Computed values

Q: What does DFT-r2SCAN give for Pd$_2$B [Pnnm]?
A: The formation energy is -0.28 eV per atom.

Q: What does r2SCAN+rVV10 give for Si2Te [Cmcm]?
A: The formation energy is 0.00 eV per atom.

Q: What does DFT-r2SCAN give for hafnium nickel stannide half-Heusler?
A: The formation energy is -0.69 eV per atom.

Task: estimate the DFT-r2SCAN result for B2 zirconium cobalt [Pm$\bar{3}$m] (non-spin-polarized).
Answer: formation energy -0.12 eV per atom
In experiments on ZrCo (Pm-3m), the formation enthalpy is -71.6 kJ/mol (298 K, direct synthesis calorimetry).

Q: What does DFT-r2SCAN give for La$_2$C$_2$Te [C2/c]?
A: The formation energy is -0.99 eV per atom.

Task: estimate the DFT-r2SCAN result for Zr$_2$AlSi [Amm2].
Answer: formation energy -0.79 eV per atom

Q: What does DFT-r2SCAN give for LiBeAsO$_4$ [I$\bar{4}$]?
A: The formation energy is -2.12 eV per atom.

Task: estimate the DFT-r2SCAN result for MgTiN2 [R-3m].
Answer: formation energy -1.58 eV per atom

Q: What does r2SCAN+U give for MnPdO4 [P2/m]?
A: The formation energy is -1.16 eV per atom.

Task: estimate the r2SCAN+rVV10 result for chalcopyrite zinc silicon diarsenide [I$\bar{4}$2d].
Answer: formation energy -0.27 eV per atom
Experimentally, ZnSiAs2 (I-42d) has a formation enthalpy of -92.9 kJ/mol, or -0.241 eV/atom.

Q: What does DFT-r2SCAN give for AlAsO4 [I41md]?
A: The formation energy is -2.15 eV per atom.
Experiment gives AlAsO4 (P3121) a formation enthalpy of -2.4721 eV/atom (298.15 K).

Task: estimate the DFT-r2SCAN result for Fe$_5$NiB$_2$ [I4/mcm].
Answer: formation energy -0.10 eV per atom

Q: What does DFT-r2SCAN give for TmMgGa [P$\bar{6}$2m]?
A: The formation energy is -0.55 eV per atom.

Q: What does DFT-r2SCAN give for MgPt [P213]?
A: The formation energy is -0.75 eV per atom.
As measured, it has a formation enthalpy of -157 kJ/mol, or -0.816 eV per atom (give or take 0.022, at 298 K, by solution calorimetry).

Task: estimate the DFT-r2SCAN result for Ti$_3$ON$_3$ [Cmcm].
Answer: formation energy -1.99 eV per atom

Q: What does DFT-r2SCAN give for BiSc(BO3)2 [R-3]?
A: The formation energy is -2.63 eV per atom.